Simulation summary

formula; symmetry; system; theory; remark; result; expt.
BaSrHfTiO6; P4/nmm; under biaxial strain of -2.25% in the (001) plane, other dimensions fixed; r²SCAN; doubtful; hole mass (harmonic mean over directions) 1.335 m_e; -
ordered Cd0.25Mg0.75O; Pm; -; CHGNet 0.3.0 (machine-learned potential); -; "shear modulus (Hill average) 26.86 GPa; Young's modulus (Hill average) 73.98 GPa; Poisson's ratio (Hill average) 0.377; longitudinal speed of sound in a polycrystal 5.948 km/s; transverse speed of sound in a polycrystal 2.643 km/s; elastic Debye temperature 373.3 K"; -
SrSc2B2O7; R32; -; MACE-MPA-0 (machine-learned potential); without LO-TO splitting; top optical phonon 1180 cm-1; -
Ba2CaZr3O9; Cmmm; -; HSE06; -; calculated smallest direct gap 5.081 eV; -
cubic BaSnO3; Pm-3m; -1.5% biaxial strain in the (111) plane; PBE; -; mean electron mass 0.15 m_e; BaSnO3 (cubic perovskite, Pm-3m): electron mass 0.19 m_e (film, 1.6e+19 carriers per cm³, at or below this carrier density)
CaAl2Ge2; P-3m1; -; r²SCAN; -; density of states within about 0.2 eV of the Fermi level 0.065 states/eV per atom; -
ordered Ta0.5Nb0.5W; C2/m; C2/m atomic arrangement with 67% mixed pairs; PET-MAD-S 1.6 (machine-learned potential); -; energy of formation -0.05 eV/atom; -
TiMoTe4; P-6m2; -; rev-vdW-DF2; -; "lattice constant a 3.622 Å; lattice constant c 13.77 Å; density 6.942 g/cm³; mean distance to the nearest neighbour 2.756 Å; shortest distance from Ti to its first shell of neighbours 2.765 Å; longest distance from Ti to its first shell of neighbours 2.765 Å"; -
niobium disulphide; -; sheet, +6% in-plane biaxial strain; PBEsol; -; "mean distance to the nearest neighbour 2.513 Å; height between the outermost atoms 2.993 Å; shortest distance from S to its first shell of neighbours 2.513 Å; longest distance from S to its first shell of neighbours 2.513 Å"; -
CoNiO2; P2/m; under biaxial strain of -3% in the (010) plane, other dimensions fixed; PBE; -; "largest spin moment on one atom 2.365 μB; mean in-plane stress, positive in tension -15.29 GPa"; -
TaVO5; I4mm; -; PBE; -; volume 17.2 Å³/atom; TaVO5 (Pnma): volume 16.19 Å³/atom (diffraction)
In6Te2Se3S; Cm; -; PET-OMAD-S+D3(BJ) (machine-learned potential); -; volume 28.9 Å³/atom; -